Computed values

We ran GFN1-xTB (tight binding) on WMoS2Se2 (P-3m1) (uniaxial strain ε = +0.5% along [1-100]) (remark: doubtful: it relaxed to a cell whose proportions differ from the given one's by over 8%) and found that its cell volume per atom is 18 Å^3/atom.
We ran PBEsol on K2CoI4 (P21/m) (under biaxial strain of +0.8% in the (001) plane) and found that its a is 7.595 angstrom, its cell length b is 7.975 angstrom, its lattice constant c is 9.604 angstrom, its D_calc is 3.886 g/cm3, its avg. NN distance rNN is 2.817 angstrom and its shortest center-to-vertex distance in the Co coordination polyhedron is 2.536 angstrom.
When ordered GeS0.5Te0.5 (Pm) is calculated with CHGNet 0.3.0 (machine-learned potential) (remark: without LO-TO splitting), the top zone-centre optical mode is 201 cm-1.
We ran LDA on ordered Sc0.75In0.25N (C2/m) ((001)-plane biaxial strain: -1.5%, cell clamped out of plane) and found that its calculated Eg^dir is 0.855 eV.
When GaAl5P6 (P3m1) (at the lattice parameters of GaAl5As6) is calculated with LDA (remark: doubtful), the me* is 0.15 m_0.
When GeZrTa2O8 (P-4m2) is calculated with MACE-MPA-0 (machine-learned potential), the lowest ω_opt(Γ) (< 0 if imaginary) is -105.6 cm-1.
We ran r2SCAN on Ni6Al2BiSb (Pmm2) (at the lattice parameters of Ni6In2BiSb) and found that its electronic density of states near the Fermi level (within about 0.2 eV) is 0.594 states/eV per atom.
We ran PBE on ordered RuGe0.75Si0.25 (R3) and found that its K0 is 182 GPa.
We ran rSCAN on InB3N3As (P3m1) and found that its calculated Eg is 0.0 eV.
We ran GFN1-xTB (tight binding) on Ga3P2As (P3m1) and found that its cell volume per atom is 23 Å^3/atom.
We ran PBEsol on La2FeCoO6 (C2/c) and found that its formation energy from the elements is -2.5 eV/atom.
We ran LDA on 3R-WS2 and found that its C33 is 58.24 GPa, its C44 is 26.07 GPa and its ν (Hill average) is 0.203.
When unstrained BaTiO3 (Pm-3m) is measured, the volume is 13.61 Å³/atom (diffraction). We ran PBEsol on cubic perovskite BaTiO3 (under biaxial strain of +3% in the (110) plane) and found that its cell volume per atom is 13 Å^3/atom.
We ran PBE on CdHgSTe (P3m1) and found that its C44 is 10.78 GPa, its ν (Hill average) is 0.360, its polycrystalline longitudinal sound velocity is 3.014 km/s, its vt (polycrystal) is 1.411 km/s and its Debye temperature from elastic wave velocities is 149.2 K.
When La3GdO6 (P3m1) is calculated with PBE0, the magnetic moment per atom is 0.7 μ_B/atom.
We ran PBE on ErNiP (P63/mmc) and found that its a is 3.879 angstrom and its lattice constant c is 15.20 angstrom.